Task: estimate the DFT (r2SCAN) result for AlO₂H (P6₃/mmc, #194).
Answer: volume 7.6 Å³/atom
In the lab, AlO2H (Pnma) shows a volume of 7.38 Å³/atom (diffraction).